Within DFT (r2SCAN), the (1 1 0) facet of Cu3AsS4 in #215 (CuAsS2-terminated, with Cu2S2 beneath) is found to have a work function Φ of 5.55 eV.
The (10-11) surface of C14 NbCo2 in P63/mmc (ending in Nb over 2 Co) was studied in DFT (r2SCAN), where its work function Φ equals 4.21 eV.
Within DFT (r2SCAN), the (1 1 2) facet of tetragonal Heusler Rh2FeSb (Rh2FeSb-terminated, with Rh2FeSb beneath) is found to have a work function Φ of 4.50 eV.
Within r2SCAN+rVV10, the (0001) facet of 1T-TaSe2 (Se-terminated, with Ta beneath) is found to have a work function Φ of 4.83 eV. In the lab, TaSe2 (P63/mmc) shows a work function of 5.5 eV (film, 4 layers, in-situ ultraviolet photoemission).
Within DFT (r2SCAN), the (10-10) facet of YPtP (yttrium platinum phosphide) in #187 (Y-terminated, with Pt beneath) is found to have a work function Φ of 3.08 eV.
Within DFT (r2SCAN), the (110) surface of Gd2Au2Sn in P4/mbm (ending in Gd over Au) is found to have a work function Φ of 3.28 eV.
The (1 0 1) facet of Zr2PdSb3 (zirconium palladium antimonide) in #115 (Sb-terminated, with Sb and Zr beneath) was studied in DFT (r2SCAN), where its work function Φ equals 4.69 eV.
The (10-10) facet of BaV6O11 (barium vanadium oxide) in #194 (terminated by 2 O (out of BaVO4), with 4 V, BaVO4 and O beneath) was studied in DFT (r2SCAN), where its work function Φ equals 4.11 eV.